First-principles data

formula & symmetry & method & volume [A^3/atom] & measured \\
\hline
Na2BiCu4O8 & #13 & DFT-r2SCAN & 12 & - \\
Ti6N5 & #12 & DFT-r2SCAN & 10 & - \\
Ti8C2N5 & #71 & DFT-PBEsol & 10 & - \\
UV2O8 & Pnma & DFT-r2SCAN & 17 & volume 15.90 Å³/atom (diffraction) \\
Os4ZnAl6Si & C2 & DFT-r2SCAN & 14 & - \\
Nd2Te3O12 & #164 & DFT-r2SCAN & 17 & - \\
Ag6BiO8(CO3) & #160 & r2SCAN+rVV10 & 13 & - \\
kesterite-type copper zinc silicon selenide & - & DFT-HSE06 & 22 & - \\